1. Br4Ce in C2/m: HSE06 calculated least direct gap 2.05 eV, calculated band gap with spin-orbit coupling 1.88 eV, calculated least direct gap with spin-orbit coupling 1.90 eV
2. K2LaS4U in P2/m: HSE06 calculated least direct gap 0.87 eV
3. ordered KI0.5Br0.5 in Pmmn: HSE06 calculated least direct gap 4.97 eV, calculated band gap with spin-orbit coupling 4.70 eV, calculated least direct gap with spin-orbit coupling 4.70 eV
4. Al(NO3)3·6H2O in C2/c: HSE06 calculated least direct gap 5.70 eV, calculated band gap with spin-orbit coupling 5.70 eV
5. Na2PuSbTe4 in P2/m: HSE06 calculated least direct gap 1.38 eV
6. KLiBeH4 in P21/m: r2SCAN calculated least direct gap 5.59 eV
7. FrHP in P1: r2SCAN+rVV10 calculated least direct gap 1.98 eV, calculated band gap with spin-orbit coupling 1.81 eV, calculated least direct gap with spin-orbit coupling 1.97 eV
8. B2 BrRb: HSE06 calculated least direct gap 5.57 eV, calculated band gap with spin-orbit coupling 5.37 eV [expt.: BrRb (Fm-3m): band gap 7.2 eV; BrRb (rocksalt, Fm-3m): band gap 7.4 eV]
9. CoCu2F9Rb3 in Cm: HSE06 calculated least direct gap 3.67 eV
10. ordered Mg0.75Zn0.25O in P4/mmm: GW (G0W0 from r2SCAN) calculated least direct gap 6.53 eV, quasiparticle weight at valence top 0.79, quasiparticle weight at conduction bottom 0.85, calculated band gap with spin-orbit coupling 5.38 eV, calculated least direct gap with spin-orbit coupling 6.52 eV
11. HNa2O5PZn in P2_1/c: r2SCAN calculated least direct gap 4.39 eV
12. C14H15NO2 in P-1: HSE06 calculated least direct gap 3.74 eV, calculated band gap with spin-orbit coupling 3.68 eV
13. Cs2Se3Sn2 in P-1: HSE06 calculated least direct gap 1.90 eV, calculated band gap with spin-orbit coupling 1.79 eV, calculated least direct gap with spin-orbit coupling 1.87 eV
14. BaO3Pd in C2/m: HSE06 calculated least direct gap 3.43 eV, calculated band gap with spin-orbit coupling 3.20 eV
15. Rb2U3SnS8 in R3m: HSE06 calculated least direct gap 2.16 eV
16. CsF6Re in R-3: r2SCAN calculated least direct gap 0.51 eV, calculated band gap with spin-orbit coupling 0.45 eV
17. BaSr4O5 in C2/m: r2SCAN calculated least direct gap 3.45 eV
18. Rb3Co2Cl8 in R-3m: HSE06 calculated least direct gap 0.15 eV
19. Cs2I4NaTl in P2/m: HSE06 calculated least direct gap 4.18 eV, calculated band gap with spin-orbit coupling 3.69 eV, calculated least direct gap with spin-orbit coupling 3.83 eV
20. Ba3PSb in Cmmm: HSE06 calculated least direct gap 0.34 eV, calculated band gap with spin-orbit coupling 0.26 eV, calculated least direct gap with spin-orbit coupling 0.26 eV
21. BrCeO3Ti in C2/m: HSE06 calculated least direct gap 2.62 eV
22. Ga2I8V in C2/m: HSE06 calculated least direct gap 2.53 eV, calculated band gap with spin-orbit coupling 2.47 eV
23. ScSe3Y in C2/m: r2SCAN+rVV10 calculated least direct gap 1.69 eV
24. Cl4GdNa in P-1: HSE06 calculated least direct gap 5.84 eV
25. K2NaS4V in Pmn2_1: HSE06 calculated least direct gap 2.41 eV, calculated band gap with spin-orbit coupling 2.41 eV
26. F6LaTi in Immm: r2SCAN+U calculated least direct gap 1.87 eV
27. AlKO6Ti2 in C2/c: HSE06 calculated least direct gap 5.06 eV, calculated band gap with spin-orbit coupling 5.03 eV
28. Cl8Fe2NaTl in C2/m: r2SCAN+U+rVV10 calculated least direct gap 2.61 eV, calculated band gap with spin-orbit coupling 2.57 eV
29. C3H12GaP in P21/m: HSE06 calculated least direct gap 6.28 eV, calculated band gap with spin-orbit coupling 6.12 eV
30. FrO6SbTe in Imma: HSE06 calculated least direct gap 2.87 eV, calculated band gap with spin-orbit coupling 2.48 eV, calculated least direct gap with spin-orbit coupling 2.87 eV
31. FeInMgO4 in Imma: r2SCAN+U calculated least direct gap 3.10 eV
32. Pb2Cu(AsO4)2 in C2/m: HSE06 calculated least direct gap 3.96 eV, calculated band gap with spin-orbit coupling 3.85 eV